DFT results

| compound | symmetry | method | result | experiment |
|---|---|---|---|---|
| RbSc2F7 | Cmmm | HSE06 hybrid DFT | calculated band gap 8.29 eV | - |
| hexagonal YZn2 | P6/mmm | r2SCAN meta-GGA | bulk modulus 75 GPa | - |
| orthorhombic V3CAs | Pnma | DFT-LDA | formation energy -0.61 eV/atom | - |
| hexagonal Sr2InAl3 | P63/mmc | DFT (PBE) | calculated band gap 0.00 eV | - |
| trigonal TlSnSbSe3 | P3m1 | r²SCAN+rVV10 | volume 27.9 Å³/atom | - |
| LaScS4 | P21 | HSE06 hybrid DFT | calculated least direct gap 1.76 eV | - |
| monoclinic V3BrCl5 | Cm | r2SCAN meta-GGA | volume 21.8 Å³/atom | - |
| zircon-type ScPO4 | - | r²SCAN+rVV10 | volume 10.4 Å³/atom | volume = 10.50 Å³/atom (diffraction) |